Calculated properties

[PBEsol] CsKS (F-43m, #216): arithmetic mean of the Voigt and Reuss shear moduli = 5.51 GPa, Young's modulus (Voigt–Reuss–Hill average) = 14.93 GPa, elastic modulus C11 = 30.10 GPa, elastic modulus C12 = 10.72 GPa, elastic modulus C44 = 3.70 GPa
[LDA] LaLuTa2O8 (C2, #5), -3.6% biaxial strain parallel to (100): electron effective mass = 1.25 mₑ
[MACE-MPA-0 (machine-learned potential)] Ti3Nb3Al2C4 (P3m1): heat of formation = -0.7 eV atom⁻¹
[optB88-vdW] NaMg2As2 (R-3m, #166): mean density of states in a window of roughly ±0.2 eV centred on EF = 0.324 states/eV per atom
[PBE] Zr2NiP (P21/m, #11), +1.6% biaxial strain parallel to (001): mean atomic volume = 17 Å3/atom
[HSE06] SnS2, sheet: calculated lowest direct band-gap energy E_dir = 2.755 eV
[rVV10] GaP (I4mm), at 1.5 GPa: mean atomic volume = 19 Å3/atom; vs measured: GaP (F-43m) at ambient pressure: volume 20.24 Å³/atom (diffraction)
[mBJ] Ta2O5 (Pmmn, #59): calculated electronic band gap = 3.6 eV; vs measured: Ta2O5 (Amm2): band gap 4.0 eV (powder, diffuse reflectance)
[LDA] ordered RbTa0.5Nb0.5O3 (Fm-3m, #225) (remark: doubtful: it includes the strain energy of another functional's geometry): heat of formation = -2.9 eV atom⁻¹
[MACE-MPA-0 (machine-learned potential)] Al2CoCu (P4/mmm, #123) (remark: without LO-TO splitting): ω_max(Γ) = 346 cm^-1
[PBEsol] HfSSe, sheet, +3.2% uniaxial strain along a shortest lattice vector, other dimensions held: harmonic average of the effective mass of holes over crystal directions = 0.195 mₑ, total energy per atom referenced to zero strain = 8.863 meV per atom, uniaxial membrane stress (negative in compression) = 2.299 N/m
[PBE] zinc-blende BP (F-43m, #216): ν (Hill average) = 0.123, empirically predicted hardness HV = 24.54 GPa, polycrystalline longitudinal sound velocity = 11.32 km/s, polycrystalline shear wave velocity = 7.421 km/s, Debye temperature from elastic constants = 1064 K; vs measured: Poisson's ratio 0.19, Vickers hardness 3500 kgf/mm² (microhardness), Debye temperature 985 K
[r2SCAN] KVF6 (P42/mcm, #132): magnetic moment per atom = 0.0 μB/atom
[rSCAN] PbCdSe2 (P3m1, #156): mean atomic volume = 34 Å3/atom
[LDA] Hf2Zr4CS5 (P3m1, #156): mean density of states in a window of roughly ±0.4 eV centred on EF = 0.529 states/eV per atom
[PET-MAD-S 1.6 (machine-learned potential)] rock-salt MgTe: arithmetic mean of the Voigt and Reuss shear moduli = 31.65 GPa, Young's modulus (Voigt–Reuss–Hill average) = 76.97 GPa, ν (Hill average) = 0.216, polycrystalline longitudinal sound velocity = 4.274 km/s, polycrystalline shear wave velocity = 2.573 km/s, Debye temperature from elastic constants = 284.6 K